Simulation summary

## In3Au2PtNa3 (P-62m, No. 189)
GGA-PBE results
ΔHf: -0.4 eV/atom

## InKRb2F6 (Fm-3m, No. 225)
HSE results
high-frequency relative permittivity: 1.95
frequency of the lowest Γ-point optical mode: -79 cm^-1
wavenumber of the highest vibrational mode at the Brillouin zone center with TO–LO splitting: 515 cm^-1

## Cu2SeS (P-4m2, No. 115)
anisotropic Eliashberg theory in PBEsol results
superconducting critical temperature Tc (anisotropic Migdal–Eliashberg): 1.8 K

## Ti2O2NI (P21/m)
r2SCAN, from the optical spectrum results
conduction-electron plasma energy: 3.34 eV

## CdZnSe4C4N4 (I-4, No. 82)
r²SCAN results
volume: 22 Å³ per atom
expt.: volume = 21.24 Å³/atom (291 K, diffraction)

## PbLaAlS4 (P21)
r²SCAN results
energy relative to the most stable decomposition products: 48 meV/atom

## Zn2CaAsP (P2/m, No. 10)
r²SCAN results
theoretical energy gap: 1.0 eV

## Sn2Hf (P6222, No. 180), wavelength: 633, thickness: 10
r2SCAN, from the optical spectrum results
conduction-electron plasma energy: 4.68 eV

## Mo4NbHf (P4mm, No. 99)
r²SCAN results
net magnetization: 0.0 μB/atom

## BaTaO2N (P31)
HSE results
theoretical energy gap: 2.6 eV
expt.: BaTaO2N (cubic perovskite, Pm-3m): band gap = 1.8 eV (powder, diffuse reflectance)

## Cd3ZnGe4O12 (R3)
r²SCAN results
volume: 11 Å³ per atom

## NaSH (P63mc, No. 186)
DD-RSH-CAM results
theoretical energy gap: 6.4 eV

## HgHf (P4/mmm, No. 123)
GGA-PBEsol results
net magnetization: 0.0 μB/atom

## SnRhHf (P-62m, No. 189)
r²SCAN results
ΔHf: -0.8 eV/atom

## AlScN2 (R3m, No. 160)
r2SCAN+rVV10 results
calculated density: 3.36 g/cm^3
atomisation energy per atom: 6.03 eV/atom

## CaBiS2I (C2/m)
rev-vdW-DF2 results
ΔHf: -1.2 eV/atom

## LuPd2Sn (Fm-3m)
r2SCAN, from the optical spectrum results
conduction-electron plasma energy: 4.89 eV

## Fe2SmBaO5 (P4/mmm, No. 123)
r²SCAN results
volume: 13 Å³ per atom

## ThSi2 (P6/mmm, No. 191)
r2SCAN+rVV10 results
ΔHf: -0.6 eV/atom
expt.: formation enthalpy = -174.1 kJ/mol (hexagonal, 298 K)

## BiIn3Li (I4mm, No. 107)
r2SCAN+rVV10 results
hyperbolic bandwidth: 0.00 eV
chroma: 0.00
perceptual lightness L*: 93
red–green coordinate a*: 0.00
b* component in CIE L*a*b* color space: 0.00
lowest plasma energy ħω_p over all polarisations: 5.39 eV

## Tm2S3 (P21/m, No. 11)
r²SCAN results
volume: 22 Å³ per atom
expt.: volume = 22.46 Å³/atom (diffraction)

## Bi6O4S5 (I4/mmm, No. 139)
r2SCAN+rVV10 results
calculated density: 8.06 g/cm^3
energy relative to the most stable decomposition products: 6 meV/atom
atomisation energy per atom: 3.69 eV/atom

## AlLiI4 (Pc, No. 7)
r2SCAN+rVV10, for one domain at 0 K results
abs(d33): 6.3 pC/N

## Sn4Cu3Te2I7 (P3m1, No. 156)
a calculation of effective masses (r2SCAN on HSE06+D3's structure, without spin-orbit coupling) results
largest principal effective mass of holes: 28.89 m0
splitting between the top two valence bands at the VBM: 0.05 eV
minimum energy separation to the next conduction band for states near the CBM: 0.25 eV
minimum splitting between the top two valence bands near the VBM: 0.02 eV

## AlNaK2As2 (Ibam, No. 72)
DD-RSH-CAM with spin-orbit coupling results
theoretical bandgap difference (lowest direct − fundamental, DD-RSH-CAM): 0.15 eV

## CuSbS2 (Pnma, No. 62)
a calculation of effective masses (r2SCAN on HSE06+D3's structure, without spin-orbit coupling) results
hole effective mass in the lightest direction: 1.78 m0
largest principal effective mass of holes: 2.78 m0
splitting between the top two valence bands at the VBM: 0.13 eV
minimum energy separation to the next conduction band for states near the CBM: 0.00 eV
minimum splitting between the top two valence bands near the VBM: 0.00 eV
energy separation between the CBM and the opposite-spin conduction band edge: 0.00 eV

## PbTl5SrH (P4/nmm, No. 129)
r2SCAN+rVV10 results
spin polarization P of the electric current (P < 0 for minority spin): 0.0 %
root mean square Fermi velocity: 8.81 10⁵ m/s
smallest unscreened plasma frequency for any polarisation direction: 1.07 eV
resistivity × mean free path (ρλ): 18.4 10⁻¹⁶ Ω m²
minimum ρλ over the transport axes: 12.5 10⁻¹⁶ Ω m²
highest ρλ among the transport axes: 263.4 10⁻¹⁶ Ω m²

## WCaBa2O6 (I4/m, No. 87)
r²SCAN results
ΔHf: -3.1 eV/atom

## Tm2LiPS2 (R3m, No. 160), temperature: 300
Boltzmann equation in PET-OMat, on a structure that the potential relaxed and DFT didn't results
average phonon thermal conductivity at 300 K from Boltzmann transport with an ML potential: 5.12 W m⁻¹ K⁻¹
lattice thermal conductivity along the most conductive direction at 300 K from the Boltzmann transport equation with a machine-learned potential: 6.97 W m⁻¹ K⁻¹
smallest principal value of the MLIP-based BTE lattice thermal conductivity tensor at 300 K: 1.43 W m⁻¹ K⁻¹
κL,max/κL,min at 300 K (MLIP, BTE): 4.86
mean phonon thermal conductivity κph at 300 K for isotopically pure material (Boltzmann transport, machine-learned force field): 5.14 W m⁻¹ K⁻¹

## ZnRhCaH (P-6m2, No. 187)
GGA-PBEsol results
ρ(300 K): 8 μΩ cm

## RhTeCl (C2/m, No. 12)
r²SCAN results
electron effective mass m*: 0.54 m0

## Tl3O2H2Cl (Cm, No. 8)
vdW-DF-cx results
net magnetization: 0.0 μB/atom